Simulation summary

With r2SCAN+rVV10, for the best-conducting or the mean polarisation, we obtain for In3Ca4Sr2N3 (space group Cmcm) (remark: above a zero of ε1 at 0.32 eV that is too damped to count) an energy of the lowest plasmon for the best-conducting or the mean polarisation of 10.96 eV. With r2SCAN+rVV10, we obtain for Ru4Y8N3 (space group P4mm) a density of 6.86 g/cm³, an energy above competing phases of 66 meV/atom, a cohesive energy of 6.00 eV/atom and a states at Fermi level of 0.48 per eV per atom. With hybrid DFT (HSE06), we obtain for hexagonal Y2O2S a calculated band gap of 4.11 eV. In experiments on it, the band gap is 4.7 eV. With r2SCAN+rVV10, we obtain for WOBr3 (space group C2/m) a calculated band gap of 0.47 eV. With r2SCAN+rVV10 with independent particles and G0W0's gap, where absorption reaches 1 per μm, we obtain for Nb3TeI7 (space group P3m1) (gap: G0W0, wavelength: 1064, thickness: 500) a photon energy at which absorption reaches 1 per μm of 1.20 eV. Calculations on KBa3SnSb (space group Pmc21) (gap: G0W0, wavelength: 1064, thickness: 500) with an independent-particle absorption spectrum (r2SCAN+rVV10, shifted to G0W0's gap) yield a calculated height of the onset of absorption above the band gap of 0.19 eV, a refractive index at 1064 nm of 3.75 and a birefringence at 1064 nm of 0.329. With DFT (r2SCAN), we obtain for AlTi2ZrH (space group P4/mmm) an energy of formation of -0.39 eV per atom. Calculations on Y2AgLiS4 (space group R-3m) with hybrid DFT (HSE06) yield a calculated least direct gap of 3.38 eV. Calculations on Pd4LaSr3 (space group Im-3m) (spin-restricted) with DFT (r2SCAN) yield a bulk modulus of 55 GPa. With optB86b-vdW, we obtain for Zr2HI6 (space group Amm2) a volume of 34.2 Å³ per atom. Calculations on Ba2HfSnO6 (space group I4/mmm) with hybrid DFT (HSE06) yield a net moment of 0.00 μB per atom. With r2SCAN+rVV10, we obtain for Pb2SrI6 (space group P-31m) a net moment of 0.00 μB per atom. With r2SCAN+rVV10, we obtain for AlInSiS4 (space group I222) a volume of 24.8 Å³ per atom. With DFT (r2SCAN), we obtain for HgBa2Br6 (space group R-3) a calculated Kane energy of the transition across the least direct gap of 0.00 eV. With hybrid DFT (HSE06), we obtain for ZrFeS (space group F-43m) a calculated least direct gap of 2.14 eV. Calculations on K4Ge3Te6 (space group C2) with DFT (r2SCAN) yield an energy of formation of -0.70 eV per atom. With hybrid DFT (HSE06), we obtain for MoVKO6 (space group Cc) a calculated least direct gap of 3.84 eV. Calculations on PbTl4Te3 (space group I4/mcm) with r2SCAN+rVV10 yield a volume of 32.3 Å³ per atom. When it is measured, the volume is 31.96 Å³/atom (diffraction). With r2SCAN+rVV10, we obtain for CaKI3 (space group Cmcm) a density of 3.88 g/cm³, an energy above competing phases of -10 meV/atom and a cohesive energy of 3.30 eV/atom. Measurements on CaKI3 (Cmcm) find a density of 3.81 g/cm³. Calculations on Ga2SrO4 (space group P2_1) with r2SCAN, averaged at 300 K yield a mean hole mass of 6.25 mₑ. Calculations on NbLiB4 (space group P6/mmm) with DFT-PBEsol yield a phonon-limited resistivity at 300 K along the best direction of 7.49 μΩ cm, a ratio of the highest to the lowest resistivity by direction of 2.79, a phonon-limited resistivity at 77 K by Ziman's formula of 0.37 μΩ cm, a rise of the phonon-limited resistivity with temperature at 300 K of 0.56 % per K, a Drude lifetime of the electrons at 300 K of 41.8 fs and a plasma energy in PBEsol of 3.50 eV. Calculations on ReLi5O6 (space group C2/m) with DD-r2SCANH with spin-orbit coupling yield an excess of the least direct gap over the band gap by DD-r2SCANH of 0.09 eV. Calculations on HgAu3Lu2 (space group P4mm) with anisotropic Eliashberg theory in PBEsol yield a superconducting temperature by anisotropic Eliashberg theory of 0.0 K. With r2SCAN+rVV10, we obtain for OsSbTe (space group P2_1/c) a volume of 22.2 Å³ per atom.